## ZrSSe (#156), 2D sheet, 2 layers thick
HSE06@PBE results
calculated band gap: 1.40 eV
expt.: bulk ZrSSe (alloy, P-3m1): band gap 1.32 eV (optical absorption)

## Cs$_{2}$GeCS (#187)
GGA-PBEsol results
lattice constant a: 3.566 Å
lattice constant c: 11.94 Å
density: 4.833 g/cm³
mean distance to the nearest neighbour: 2.680 Å
shortest distance between two atoms: 2.059 Å

## AuFeCr$_{2}$Te$_{6}$ (#146)
vdW-DF-cx results
density of states within about 0.4 eV of the Fermi level: 0.716 states/eV per atom
spin polarisation near the Fermi level: -20.32 %
largest spin moment on one atom: 3.315 μB

## niobium nitride, thin film exposing the (11-20) face, t ≈ 9 Å, outermost Nb atoms replaced with Hf
GGA-PBEsol results
calculated band gap: 0.00 eV

## ordered W$_{0.625}$Mo$_{0.375}$ (#12), rhenium atom occupying a molybdenum lattice site (Re$_\text{Mo}$) (next to 4 Mo and 4 W), dopant: Re, 11.1%
GGA-PBEsol results
lattice constant a: 5.448 Å
lattice constant b: 17.76 Å
lattice constant c: 2.729 Å
mean distance from the doped site to its 8 nearest neighbours: 2.721 Å
change in volume per atom: -0.195 %

## ordered CuGa$_{0.5}$Al$_{0.5}$O$_{2}$ (10-10) surface (#164), 12.6-Å-thick slab
r²SCAN results
electron affinity: 3.75 eV

## ZnS, (10-10) film, about 13 Å thick
PBE+D3(BJ) results
ionization energy: 6.02 eV

## layered hexagonal AlN (P63/mmc), (10-10) surface, 11.5 Å film
GGA-PBE results
ionization energy: 4.66 eV
expt.: AlN (P63mc): ionisation energy 9.5 eV (air-exposed epitaxial film, unchanged after sputter and anneal, synchrotron ARUPS)